Ru2YSi2 (I4/mmm, tetragonal) by r²SCAN+rVV10 => ρ 7.02 g/cm³, energy relative to the most stable decomposition products -168 meV per atom, cohesive energy 6.44 eV per atom, D(EF) 0.42 per eV per atom
MgBeTeS (R3m) by r²SCAN+rVV10 => net spin moment 0.0 μ_B/atom
Cu8H (P-3m1, trigonal) by r²SCAN, for the best-conducting or the mean polarisation (remark: above a zero of ε1 at 4.98 eV that is too damped to count) => lowest plasmon energy (best-conducting or mean polarization) 13.15 eV
PtCa2O4 (Pbam, orthorhombic), temperature: 300 by HSE06 => lattice thermal conductivity along the c axis at 300 K (BTE, HSE06) 29.55 W/(m K)
Ti2GeN (P6_3/mmc, hexagonal) by r2SCAN => lowest principal value of ρe-ph at 300 K from r2SCAN with any correction for spin-orbit interaction 15.28 uOhm cm
Sc3C2O (P-3m1), spin-orbit: if heavy by anisotropic Eliashberg theory in r²SCAN => anisotropic Migdal–Eliashberg critical temperature Tc (r²SCAN, SOC-corrected where applicable) 0.0 K
ZrWRe2N6 (Ama2) by r2SCAN => ρ 10.55 g/cm³, energy relative to the most stable decomposition products -124 meV per atom, cohesive energy 6.47 eV per atom
PtScP (Pnma, orthorhombic) by r2SCAN => volume per atom 16 A^3/atom
YSbO4 (P2/c, monoclinic), wavelength: 193, thickness: 1000, diameter: 30, bias: 2, gap: HSE06, bands: semilocal by AMSET (on r²SCAN's bands) => electron drift mobility in the photodiode 55.7 cm²/Vs, hole mobility in the photodiode 2.8 cm²/Vs
InAu2Tb2 (P4/mbm, tetragonal) by r2SCAN => enthalpy of formation -0.9 eV per atom
K3SbTe3 (P2_13, cubic) by r²SCAN+rVV10 => bulk modulus B 13 GPa
tin niobate (Pbcn, orthorhombic) by HSE06 => computed band gap 3.1 eV [experiment: SnNb2O6 (C2/c): band gap = 2.4 eV]